First-principles data

Na4PBr in R-3m, Te(Br), on 1 of 4 sublattice sites by PET-OMat-S (machine-learned potential) → ΔE_sub 0.88 eV
Ga3P2As in P3m1, (11-20) surface, 5.8 Å film by MS2 → calculated energy band gap 0.40 eV
LiAgTa2O6 in R3, neutral Ag vacancy, 40-atom cell, from the pure elements by SevenNet-0 (machine-learned potential) → formation energy E_f -0.31 eV
VNbSe2S2 in P3m1, As(Se) (next to 3 Nb), on 1 of 8 sublattice sites by PET-OMat-S (machine-learned potential) (remark: doubtful: it includes the strain energy of another functional's geometry) → ΔE_sub 1.13 eV
FeCoB in Fmmm, (110) surface, slab thickness = 7.1 Å by DFT-PBEsol → surface energy σ 3.00 J/m^2
Cu (copper), (311) surface, slab thickness = 7.5 Å by DFT-PBEsol → work function φ 4.64 eV; vs experiment: work function = 4.42 eV ((311) face)
FeS (iron(II) sulfide) in P4/nmm, 2D form, 4 ML by PBE+D3(BJ) (remark: doubtful) → D(E) averaged from about 0.2 eV below to about 0.2 eV above EF 0.517 states/eV per atom
Ba2NaOsO6 in Fm-3m, Zr substituting for Ba, 1 in 8 by DFT (r2SCAN) (remark: doubtful: it includes the strain energy of another functional's geometry) → ΔE_sub -0.87 eV